Calculated properties

Compound  Space group  System  Theory  Remark  Result  measured
tetragonal O₂SnZn  I4mm, no. 107  -  r²SCAN+D3(BJ)  -  calculated minimum direct band gap 1.747 eV  -
trigonal Al₄C₄Zr  P3̄m1, no. 164  uniaxial [11̄00] strain of +2%  PET-MAD-S 1.6 (machine-learned potential)  -  volume per atom 12.0 Å^3/atom  -
PtS2  -  sheet, +1% biaxial strain in its plane  PBE+SOC  -  m_h* (harmonic average over directions) 0.885 m0  -
gamma-GaSe  R3m  +2% biaxial strain in the (0001) plane  HSEsol  -  calculated band-gap energy 1.01 eV  unstrained GaSe (R3m): band gap = 2.0 eV
NbWO4  Pmn21  +1.2% biaxial strain in the (001) plane  GGA-PBEsol  -  density of states N(E) averaged over approximately E_F ± 0.4 eV 0.441 states/eV per atom  -
S₂Se₂SnV  -  2D form, +1.5% in-plane uniaxial strain perpendicular to the shortest lattice vector, other dimensions fixed  AM05  -  vacuum work function 5.55 eV  -
cubic O₂Zr  Fm3̄m, no. 225  at a pressure of 2 GPa  GGA-PBE  without LO-TO splitting  highest optical phonon frequency at Γ 556 cm^-1  O2Zr (monoclinic, P21/c) at ambient pressure: highest zone-centre phonon = 757 cm⁻¹ (highest Raman-active mode, Raman spectroscopy)
monoclinic O₄Ru  C2/c, no. 15  under uniaxial strain of +1.6% in the [001] direction, other dimensions fixed  r²SCAN+D3(BJ)  -  calculated minimum direct band gap 2.682 eV  -